Calculated properties

Q: What does GGA-PBEsol give for the neutral O vacancy (VO) (next to 1 Al, 2 Ga and 1 Zn) in Zn₂Ga₃AlO₈ [R3̄m] (28-atom simulation cell)?
A: The computed widest gap near the Fermi level is 1.550 eV and the computed gap between filled and empty levels is 1.550 eV.

Task: estimate the vdW-DF-C09 result for Si-site B (BSi) in α-cristobalite silicon(IV) oxide (25% B substitution).
Answer: computed widest gap near the Fermi level 5.903 eV and computed gap between filled and empty levels 0.000 eV
In the lab, undoped SiO2 (hexagonal, P3121) shows a band gap of 8.9 eV (direct).

Task: estimate the WC result for hafnium(IV) silicate (HfSiO₄) [Cmmm].
Answer: computed widest gap near the Fermi level 1.868 eV and computed gap between filled and empty levels 1.868 eV
In experiments on HfSiO4 (amorphous), the band gap is 6.0 eV.

Q: What does r2SCAN+D3(BJ) give for S-site P (PS) in MoSSe [P6̄m2] (12.5% P substitution)?
A: The computed widest gap near the Fermi level is 0.501 eV and the computed gap between filled and empty levels is 0.000 eV.
Experimentally, MoSSe (Janus 1H monolayer, P3m1) has an optical gap of 1.75 eV (monolayer, 77 K, photoluminescence).

Task: estimate the r²SCAN result for Al substituting for Ge in GeSi2N4 [Imma] (1 in 4).
Answer: computed widest gap near the Fermi level 2.707 eV and computed gap between filled and empty levels 0.000 eV

Q: What does GGA-PBE give for ditantalum pentoxide (Ta₂O₅) [Pmmn]?
A: The computed widest gap near the Fermi level is 2.213 eV and the computed gap between filled and empty levels is 2.213 eV.
Experimentally, Ta2O5 (phase not stated) has a band gap of 3.85 eV (crystalline).

Q: What does GGA-PBEsol give for the neutral Cd vacancy (VCd) in zinc-blende cadmium monosulfide [F4̄3m] (32-atom simulation cell) (remark: doubtful: the moment doesn't fit the electron count, so bands are partly filled on this k-mesh)?
A: The computed widest gap near the Fermi level is 1.121 eV and the computed gap between filled and empty levels is 0.000 eV.
In experiments on undoped CdS (cubic, F-43m), the band gap is 2.5 eV (298 K).

Q: What does GFN1-xTB (tight binding) give for the neutral B vacancy (VB) (site 4 of 5) in AlB₅As₆ [Pm] (24-atom simulation cell)?
A: The computed widest gap near the Fermi level is 0.251 eV and the computed gap between filled and empty levels is 0.000 eV.

Task: estimate the GGA-PBEsol result for Ti2Pt2AlP [R3m].
Answer: computed widest gap near the Fermi level 0.640 eV and computed gap between filled and empty levels 0.640 eV

Q: What does r²SCAN give for a neutral In antisite on the Sc site (InSc) (site 2 of 2) in ordered Sc₀.₆In₀.₄N [Immm] (30-atom simulation cell)?
A: The computed widest gap near the Fermi level is 1.766 eV and the computed gap between filled and empty levels is 1.766 eV.

Task: estimate the GGA-PBEsol result for Co substituting for Y in Ga3YN4 [P-43m] (1 in 4) (remark: doubtful).
Answer: computed widest gap near the Fermi level 0.515 eV and computed gap between filled and empty levels 0.000 eV

Task: estimate the PBE0 result for a neutral Mo vacancy in 2H-MoSe2 [P63/mmc] (24-atom cell) (remark: doubtful).
Answer: computed widest gap near the Fermi level 0.821 eV and computed gap between filled and empty levels 0.821 eV
Experiment gives undoped MoSe2 (P63/mmc) a band gap of 1.09 eV (indirect, bulk).

Q: What does r²SCAN give for Al₃BN₄ [P4̄2m] (at a (001) biaxial strain of +2.4%)?
A: The computed widest gap near the Fermi level is 3.647 eV and the computed gap between filled and empty levels is 3.647 eV.

Q: What does PBE0@PBE give for O-site N (NO) (site 1 of 2) in Cs₃TaO₈ [I4̄2m] (on 1 of 16 sublattice sites)?
A: The computed widest gap near the Fermi level is 4.161 eV, the computed gap between filled and empty levels is 4.161 eV, the net spin moment of the cell is 1 μB and the largest spin moment on one atom is 0.242 μB.

Q: What does HSE give for Pt-site Ti (TiPt) (next to 6 Se) in PtSSe [P3m1] (on 1 of 8 sublattice sites)?
A: The computed widest gap near the Fermi level is 0.612 eV and the computed gap between filled and empty levels is 0.612 eV.

Q: What does GGA-PBEsol give for Cd-site Cu (CuCd) in monoclinic H₂CdO₂ (on 1 of 6 sublattice sites)?
A: The computed widest gap near the Fermi level is 0.820 eV and the computed gap between filled and empty levels is 0.820 eV.
As measured, H2CdO2 (P-3m1) has a band gap of 4.45 eV (nanostructure, 40 nm, optical absorption).

Q: What does r²SCAN give for O-site N (NO) (site 2 of 2) in strontium titanium trioxide (SrTiO₃) [P4/mmm] ((001)-oriented, in-plane biaxial strain of +1.5%, 1 of 18 sites doped) (remark: doubtful)?
A: The computed widest gap near the Fermi level is 0.898 eV.
When undoped SrTiO3 (perovskite) is measured, the band gap is 3.2 eV (approximate value).

Q: What does PBEsol+D3 give for Sb substituting for Si (site 1 of 2) in Mg4SnGeSi2N8 [P1] (1 in 4)?
A: The computed widest gap near the Fermi level is 1.883 eV and the computed gap between filled and empty levels is 0.000 eV.

Task: estimate the HSE result for Al-site Ga (GaAl) in Sc₂AlN₃ [P2₁/m] (on 1 of 4 sublattice sites).
Answer: computed widest gap near the Fermi level 1.515 eV and computed gap between filled and empty levels 1.515 eV

Q: What does MS2 give for Na2H6SeSO10 [P1]?
A: The computed widest gap near the Fermi level is 4.536 eV and the computed gap between filled and empty levels is 4.536 eV.

Task: estimate the GFN1-xTB (tight binding) result for SiGe2 [P3m1].
Answer: computed widest gap near the Fermi level 0.254 eV and computed gap between filled and empty levels 0.254 eV

Q: What does HSE give for gallium monosulfide (GaS) [R3̄m]?
A: The computed widest gap near the Fermi level is 2.435 eV and the computed gap between filled and empty levels is 2.435 eV.
As measured, GaS (3-layer polytype, R-3m) has a band gap of 2.55 eV (film, room-temperature photoluminescence).

Q: What does HSE give for wurtzite magnesium monoxide?
A: The computed widest gap near the Fermi level is 5.152 eV and the computed gap between filled and empty levels is 5.152 eV.
In experiments on MgO (phase not stated), the band gap is 7.8 eV (bulk value, approximate).

Task: estimate the PBE0 result for a neutral Sc antisite on the Al site (ScAl) (site 2 of 2) in Sc₃InAl₂N₆ [C2] (36-atom simulation cell).
Answer: computed widest gap near the Fermi level 3.095 eV and computed gap between filled and empty levels 3.095 eV

Q: What does HSE06@PBE give for a neutral Ga antisite on the In site (GaIn) in GaAl₂InO₆ [R3] (40-atom simulation cell)?
A: The computed widest gap near the Fermi level is 4.961 eV and the computed gap between filled and empty levels is 4.961 eV.

Task: estimate the r²SCAN result for the neutral Al vacancy (VAl) (site 1 of 2) in ScGa₃Al₂N₆ [Cm] (36-atom simulation cell).
Answer: computed widest gap near the Fermi level 1.648 eV and computed gap between filled and empty levels 0.373 eV

Q: What does LDA give for Ge-site Sb (SbGe) in ordered Ge₀.₁Si₀.₉ [R3m] (on 1 of 4 sublattice sites)?
A: The computed widest gap near the Fermi level is 0.457 eV and the computed gap between filled and empty levels is 0.000 eV.

Task: estimate the HSE06@PBE result for a neutral O interstitial (Oᵢ) in ordered In₀.₇₅Al₀.₂₅P [P4̄m2] (32-atom simulation cell).
Answer: computed widest gap near the Fermi level 1.862 eV and computed gap between filled and empty levels 1.862 eV
Measurements on In0.75Al0.25P (alloy, P63mc) find a band gap of 2.05 eV (nanostructure, 300 K, cathodoluminescence).

Q: What does PBE0@PBE give for Mg₄GeSiO₈ [P3m1]?
A: The computed widest gap near the Fermi level is 6.586 eV and the computed gap between filled and empty levels is 6.586 eV.

Q: What does HSE give for Sc-site Ga (GaSc) in ordered Sc₀.₅Al₀.₅N [P4/mmm] ((001)-oriented, in-plane biaxial strain of +2%, 1 of 8 sites doped)?
A: The computed widest gap near the Fermi level is 2.317 eV and the computed gap between filled and empty levels is 2.317 eV.

Q: What does HSE06@PBE give for a neutral Al-on-Ga antisite (site 1 of 3) in Ga3AlO6 [Cm] (30-atom cell)?
A: The computed widest gap near the Fermi level is 4.276 eV and the computed gap between filled and empty levels is 4.276 eV.
As measured, Al0.5Ga1.5O3 (alloy, monoclinic beta, C2/m) has a band gap of 5.15 eV (film, XPS energy loss onset).

Q: What does vdW-DF2 give for a neutral F interstitial (Fᵢ) in HInO₂ [Pmn2₁] (32-atom simulation cell)?
A: The computed widest gap near the Fermi level is 1.270 eV and the computed gap between filled and empty levels is 0.643 eV.
Experiment gives HInO2 (Pmn21) an optical gap of 3.7 eV (at an unstated temperature, by diffuse reflectance, on a powder).